Simulation summary

InSbS [Cm], T = 600 K | r2SCAN+rVV10 | κ_lat (a axis): 1.6 W/(m·K) | lattice thermal conductivity κl in the b direction: 3.1 W/(m·K) | c-axis lattice thermal conductivity: 0.96 W/(m·K)
HfNaCsO3 [Cmcm], T = 600 K | r²SCAN | lattice heat conductivity: 2.0 W/(m·K) | κ_lat without phonon-isotope scattering: 2.0 W/(m·K) | κ_lat (grain size 100 nm): 1.8 W/(m·K) | lattice contribution to the thermal diffusivity: 0.90 mm²/s | isochoric heat capacity per unit volume: 2.27 MJ/(m³ K) | mode-heat-capacity-weighted average anharmonic linewidth as a percentage of frequency: 5.2
GaFeTb3S7 [P6_3], T = 300 K | r²SCAN | lattice heat conductivity: 0.84 W/(m·K) | κ_lat without phonon-isotope scattering: 0.85 W/(m·K) | κ_lat (grain size 100 nm): 0.70 W/(m·K) | lattice contribution to the thermal diffusivity: 0.46 mm²/s | isochoric heat capacity per unit volume: 1.85 MJ/(m³ K) | mode-heat-capacity-weighted average anharmonic linewidth as a percentage of frequency: 5.5
In2Te5(I) [Cc], at 600 K | r2SCAN+rVV10 | lattice heat conductivity: 0.69 W/(m·K) | κ_lat without phonon-isotope scattering: 0.69 W/(m·K) | κ_lat (grain size 100 nm): 0.59 W/(m·K) | lattice contribution to the thermal diffusivity: 0.59 mm²/s | isochoric heat capacity per unit volume: 1.17 MJ/(m³ K) | mode-heat-capacity-weighted average anharmonic linewidth as a percentage of frequency: 5.0
Bi2ErO4Cl [P4/mmm], T = 600 K | r²SCAN | κ_lat (a axis): 4.4 W/(m·K) | lattice thermal conductivity κl in the b direction: 4.4 W/(m·K) | c-axis lattice thermal conductivity: 0.68 W/(m·K)
WHoB4 [Pbam], T = 300 K | r²SCAN | lattice heat conductivity: 39 W/(m·K) | κ_lat without phonon-isotope scattering: 41 W/(m·K) | κ_lat (grain size 100 nm): 13 W/(m·K) | lattice contribution to the thermal diffusivity: 15 mm²/s | isochoric heat capacity per unit volume: 2.60 MJ/(m³ K) | mode-heat-capacity-weighted average anharmonic linewidth as a percentage of frequency: 0.34
GaScBa2S5 [Cmc2_1], T = 300 K | r2SCAN+rVV10 | lattice heat conductivity: 2.8 W/(m·K) | κ_lat without phonon-isotope scattering: 2.8 W/(m·K) | κ_lat (grain size 100 nm): 1.9 W/(m·K) | lattice contribution to the thermal diffusivity: 1.8 mm²/s | isochoric heat capacity per unit volume: 1.54 MJ/(m³ K) | mode-heat-capacity-weighted average anharmonic linewidth as a percentage of frequency: 1.6
MgLa2S4 [Pnma], T = 600 K | r2SCAN+rVV10 | κ_lat (a axis): 0.95 W/(m·K) | lattice thermal conductivity κl in the b direction: 1.6 W/(m·K) | c-axis lattice thermal conductivity: 1.4 W/(m·K)
Mg2CaS3 [P-3m1], T = 300 K | r²SCAN | κ_lat (a axis): 8.4 W/(m·K) | lattice thermal conductivity κl in the b direction: 8.4 W/(m·K) | c-axis lattice thermal conductivity: 8.7 W/(m·K)
Au2Ba5O8 [I4/mmm], T = 600 K | r²SCAN | lattice heat conductivity: 1.3 W/(m·K) | κ_lat without phonon-isotope scattering: 1.3 W/(m·K) | κ_lat (grain size 100 nm): 1.2 W/(m·K) | lattice contribution to the thermal diffusivity: 0.59 mm²/s | isochoric heat capacity per unit volume: 2.27 MJ/(m³ K) | mode-heat-capacity-weighted average anharmonic linewidth as a percentage of frequency: 7.4
Na2Pr4O2Cl9 [P21/m], at 300 K | r²SCAN | lattice heat conductivity: 0.65 W/(m·K) | κ_lat without phonon-isotope scattering: 0.65 W/(m·K) | κ_lat (grain size 100 nm): 0.60 W/(m·K) | lattice contribution to the thermal diffusivity: 0.42 mm²/s | isochoric heat capacity per unit volume: 1.55 MJ/(m³ K) | mode-heat-capacity-weighted average anharmonic linewidth as a percentage of frequency: 6.3
CuAu-ordered CuInTe2 [P-4m2], at 300 K | r2SCAN+rVV10 | κ_lat (a axis): 8.9 W/(m·K) | lattice thermal conductivity κl in the b direction: 8.9 W/(m·K) | c-axis lattice thermal conductivity: 7.0 W/(m·K); vs experiment: CuInTe2 (I-42d): thermal conductivity 6.2 W/(m K) (295 K); CuInTe2 (chalcopyrite, I-42d): thermal conductivity 4.9 W/(m K) (300 K)